DFT results

Within vdW-DF2, tetragonal Au2Mg2Ca (I4/mmm, No. 139) is found to have a volume of 24.2 Å³/atom. hexagonal NiHfAs (P6_3/mmc, No. 194) was studied in DFT-PBEsol, where its volume equals 15.3 Å³/atom. Within DFT (LDA), monoclinic ordered HgBr1.5I0.5 (Cm, No. 8) (under 1 GPa) (remark: doubtful: it relaxed to a cell whose proportions differ from the given one's by over 8%) is found to have a volume of 28.4 Å³/atom. Within DFT-PBEsol, Ca6ZrSe8 (Fm-3m) (-0.75% biaxial strain in the (001) plane) is found to have a volume of 26.0 Å³/atom. monoclinic Al6OsFe2Ti2Hf (Cm, No. 8) was studied in MACE-MPA-0 (machine-learned potential), where its volume equals 14.5 Å³/atom. Within DFT-PBEsol, monoclinic HfPb2GeN4 (Cm, No. 8) is found to have a volume of 16.1 Å³/atom. Within r2SCAN+D3(BJ), trigonal ordered TlGaS1.5Te0.5 (P3m1, No. 156) (under 1.5 GPa) is found to have a volume of 25.6 Å³/atom. tetragonal SrNa2SbF (P4/mmm, No. 123) was studied in hybrid DFT (HSE06), where its volume equals 23.5 Å³/atom. rhombohedral AgLaO3 (R-3c, No. 167) was studied in hybrid DFT (HSE06), where its volume equals 13.4 Å³/atom. 3R beta-CuCNS was studied in PET-OMAD-S (machine-learned potential), where its volume equals 16.6 Å³/atom. When CuCNS (Pbca) is measured, the volume is 16.53 Å³/atom (diffraction). Within hybrid DFT (HSE06), monoclinic WVGe4 (C2/m, No. 12) is found to have a volume of 14.6 Å³/atom. Within PET-OMat-S (machine-learned potential), rhombohedral Mn2Ta3 (R-3m, No. 166) is found to have a volume of 15.3 Å³/atom. Within LAK, hexagonal CaNaAt3 (P6_3/mmc, No. 194) (under 1 GPa) is found to have a volume of 46.2 Å³/atom. Within r2SCAN+rVV10, tetragonal Sn4PbSeTe4 (I4mm, No. 107) is found to have a volume of 31.5 Å³/atom. Within PET-MAD-S 1.6 (machine-learned potential), hexagonal SrNaAt3 (P6_3/mmc, No. 194) (under 3 GPa) is found to have a volume of 43.0 Å³/atom. tetragonal Au5Y (P4/mmm, No. 123) was studied in optB88-vdW, where its volume equals 19.8 Å³/atom.